First-principles data

When Ag2ZnPbS2Te2 in Fmm2 is calculated with DFT-r2SCAN, the calculated band gap is 0.00 eV.

When ordered Sn0.75Ge0.25S0.5Se1.5 in P3m1, no. 156 (uniaxial strain ∥ [1-100]: +2.4%) is calculated with optB88-vdW (remark: doubtful: the gap is so narrow that the bands may be crossed or inverted), the calculated band gap is 0.05 eV.

We ran DFT (LDA) on Cs5AuO2Se in P4/mmm, no. 123 and found that its calculated band gap is 1.09 eV.

We ran DFT-PBEsol on TaNi5 in P-62m, no. 189 and found that its calculated band gap is 0.00 eV.

When BeCd3Se2Te2 in Cmm2, no. 35 is calculated with TPSSh, the calculated band gap is 1.65 eV.

When ordered W0.5Mo0.5 in Fd-3m, no. 227 is calculated with TPSS, the calculated band gap is 0.00 eV.

We ran vdW-DF on InAl5N6 in P31m, no. 157 and found that its calculated band gap is 3.45 eV.

We ran DFT-HSE06 on Mg3Nb2O8 in R-3m, no. 166 and found that its calculated band gap is 6.08 eV.

As measured, CuGaO2 (delafossite) has an optical gap of 3.6 eV (direct absorption edge). When CuGaO2 in C2/m is calculated with HSEsol, the calculated band gap is 2.38 eV.

We ran DFT-HSE06 on ordered Mg2.5Cd0.5Zn2Sn in I4/mmm, no. 139 ((001) in-plane biaxial strain of +2.4%) and found that its calculated band gap is 0.00 eV.

We ran DFT-HSE06 on indium orthoarsenate in I4_1/a, no. 88 and found that its calculated band gap is 3.49 eV.

We ran DD-RSH-CAM on BeCdSSe in Pmc2_1, no. 26 and found that its calculated band gap is 3.43 eV.

In the lab, ScVO4 (I41/amd) shows an optical gap of 3.49 eV (77 K, lowest band of the luminescence excitation spectrum). When scheelite-type scandium orthovanadate is calculated with DD-RSH-CAM, the calculated band gap is 5.08 eV.

We ran DFT-HSE06 on Pb3SnS4 in R-3m (on the lattice of Pb3SnSe4) and found that its calculated band gap is 0.93 eV.

When Ga3Al2PAs4 in R3m (-2.4% uniaxial strain along [11-20], other dimensions held) is calculated with DFT-HSE06, the calculated band gap is 1.85 eV.

When AlSnTe3 in P-31m, no. 162 (+2% biaxial strain parallel to (0001), zero out-of-plane strain) is calculated with RS-DDH, the calculated band gap is 0.70 eV.

We ran DFT-r2SCAN on HfCuGe in P-6m2, no. 187 and found that its calculated band gap is 0.00 eV.

When Mg3Zr in P-6m2, no. 187 is calculated with HISS+SOC, the calculated band gap is 0.00 eV.

When Ti4BC3 in Cm, no. 8 is calculated with DFT-PBEsol, the calculated band gap is 0.00 eV.

When In2TeN in P4/mmm is calculated with DFT (LDA), the calculated band gap is 0.00 eV.

When Ga4Al2As5Sb in P3m1 is calculated with B3PW91, the calculated band gap is 1.06 eV.

We ran DFT-HSE06 on BaPt2As in I-42d, no. 122 (uniaxial strain ∥ [110]: -3%) and found that its calculated band gap is 0.00 eV.

We ran HISS+SOC on In3Al3N5Sb in Cm, no. 8 and found that its calculated band gap is 0.00 eV.

When Ti2PtIrCu2Al2 in P-4m2 is calculated with DFT-HSE06, the calculated band gap is 0.00 eV.

We ran HSE12s+SOC on CaYSe2 in R-3m and found that its calculated band gap is 0.00 eV.

When W2Mo4CoRu3 in Amm2, no. 38 is calculated with DFT-HSE06, the calculated band gap is 0.00 eV.

Experiment gives La2Hf2O7 (Fd-3m) a band gap of 5.6 eV (film, photoconductivity). When LHO in Fd-3m, no. 227 (cell parameters taken from Lu2Hf2O7) is calculated with DFT-HSE06, the calculated band gap is 5.90 eV.

When PdNiSi4 in R-3m is calculated with DFT (LDA), the calculated band gap is 0.00 eV.

When HfRuIrAl in F-43m, no. 216 is calculated with DFT-HSE06, the calculated band gap is 0.60 eV.

We ran DFT-r2SCAN on Cu2Al7 in P-31m, no. 162 (cell parameters taken from Ag2Al7) and found that its calculated band gap is 0.00 eV.

We ran DFT-HSE06 on LuPd in Cmcm, no. 63 and found that its calculated band gap is 0.00 eV.

When Sn3GeC4 in Amm2 is calculated with DFT-HSE06, the calculated band gap is 2.18 eV.